Computed values

According to r2SCAN, the (001) surface of SmOCl (P4/nmm) (remark: 4f levels left out) has an ionization potential of 7.65 eV. At the r2SCAN level, Zr6N2H (#58) shows a formation energy per atom of -1.00 eV atom⁻¹. At the r2SCAN level, the (201) surface plane of Ga2Mg4Nd (#136) shows a WF of 3.64 eV. At the r2SCAN level, hafnium oxide (HfO2) (#137) shows a theoretical smallest direct band-gap energy E_g,dir of 5.34 eV. In the lab, HfO2 (phase not stated) shows a smallest direct gap of 5.9 eV. According to r2SCAN+rVV10, orthorhombic lanthanum yttrium oxide (#62) has a theoretical bandgap energy of 4.97 eV. At the strained cells' stresses (r2SCAN) level, Ga4Sr3O9 (#2) shows a P-wave modulus (AMSET input) of 124 GPa. At the r2SCAN level, VAl (Cmmm) shows a ratio of the second-largest to the largest principal plasma energy of 0.92, a solar absorption efficiency of a flat surface of 46 %, a T_vis (daylight, 10 nm thick film) of 18 %, a quasi-static Q_LSPR (−ε_1/ε_2) at 633 nm of 0.00, a reflectance at 633 nm of 54 % and a reflectivity difference ΔR between polarisations at λ = 633 nm of 6 points. At the r2SCAN, with independent particles level, Nd7Pt3 (P63mc) shows a 365 nm k value of the film of 2.00 and a film n at 365 nm of 2.03. According to r2SCAN, CaZr5O11 (Cmcm) has a B_0 of 149 GPa. At the r2SCAN level, Hf3SiO8 (P-43m) shows a density of 9.20 g/cm3, an E_hull (compound itself excluded from the hull) of 69 meV atom⁻¹ and an atomization energy per atom of 7.43 eV atom⁻¹. At the r2SCAN level, IrUSi (#62) shows a B_0 of 161 GPa. According to r2SCAN, the (111) surface plane of AuGd (#63) has a WF of 3.27 eV. At the r2SCAN+rVV10 level, HgCd2Se3 (Cc) shows a formation energy per atom of -0.56 eV atom⁻¹. At the r2SCAN level, the (010) surface of CaAsP2 (P-1) shows a WF of 3.19 eV. At the r2SCAN level, CuSe2 (Pa-3) shows a r2SCAN resistivity of a square wire of width 8 nm at 300 K of 66.9 uOhm cm. At the Boltzmann equation in the hybrid HSE06 level, zircon gadolinium vanadate (temperature: 300) (remark: without scattering by spins) shows a HSE06-BTE ⟨κ_l⟩ at 300 K of 7.69 W m-1 K-1, a LTC in the most thermally resistive direction at 300 K from the phonon Boltzmann equation at the HSE06 level of 7.07 W m-1 K-1 and a κ_L anisotropy (max/min) at 300 K from the HSE06 phonon BTE of 1.26. Experimentally, GdVO4 (I41/amd) has a thermal conductivity of 10.5 W/(m K) (along c, 295 K, quasi-one-dimensional flash method).